{"formula": "ordered Hf0.5Ti0.5Li", "sg": "P4mm", "xc": "MACE-MPA-0 (machine-learned potential)", "volume [Å³/atom]": 19.6}
{"formula": "ZrNiCuSi2", "sg": "I-4m2", "xc": "DFT (LDA)", "volume [Å³/atom]": 13.3}
{"formula": "SrCu4P2", "sg": "R-3m", "xc": "DFT (PBEsol)", "volume [Å³/atom]": 15.2}
{"formula": "CaFeCoSiP", "sg": "Imm2", "xc": "DFT (r2SCAN)", "volume [Å³/atom]": 14.4}
{"formula": "B4 ZnO", "case": "[1-100] axis strained uniaxially by +1%", "expt.": "unstrained ZnO (P63mc): volume = 11.80 Å³/atom (diffraction)", "xc": "PET-OMAD-S+D3(BJ) (machine-learned potential)", "volume [Å³/atom]": 11.6}
{"formula": "Pt2PdGe", "sg": "Fmmm", "xc": "hybrid DFT (HSE06)", "volume [Å³/atom]": 15.0}
{"formula": "Mg3BN3", "sg": "P6_3/mmc", "case": "-0.8% (10-10) biaxial strain", "expt.": "unstrained Mg3BN3 (P63/mmc): volume = 12.46 Å³/atom (diffraction)", "xc": "hybrid DFT (HSE06)", "volume [Å³/atom]": 12.3}
{"formula": "NiRh2Zn3", "sg": "P4/mmm", "xc": "DFT (PBEsol)", "volume [Å³/atom]": 12.6}
{"formula": "VF5", "sg": "P4/n", "expt.": "VF5 (Pnma): volume = 14.16 Å³/atom (diffraction)", "xc": "rVV10", "remark": "doubtful: two programs disagree under rVV10", "volume [Å³/atom]": 13.7}
{"formula": "1T-SiTe2", "xc": "DFT (LDA)", "volume [Å³/atom]": 26.2}
{"formula": "AuSeBr", "sg": "P-1", "expt.": "AuSeBr (Pnma): volume = 25.44 Å³/atom (diffraction)", "xc": "r2SCAN+D3(BJ)", "volume [Å³/atom]": 27.5}
{"formula": "Cs2KAt3", "sg": "P-3m1", "xc": "r2SCAN+SOC", "volume [Å³/atom]": 58.0}
{"formula": "Cd4Hg2S3Te2Se", "sg": "Cm", "xc": "Stillinger-Weber (force field)", "volume [Å³/atom]": 28.2}
{"formula": "XeF2", "sg": "I4/mmm", "case": "at 4 GPa", "xc": "PET-OMAD-S+D3(BJ) (machine-learned potential)", "volume [Å³/atom]": 17.3}
{"formula": "HfIrAgSn", "sg": "I-4m2", "xc": "DFT (PBEsol)", "volume [Å³/atom]": 17.7}
{"formula": "Zn3CdSSe2Te", "sg": "P1", "xc": "DFT (PBEsol)", "volume [Å³/atom]": 24.1}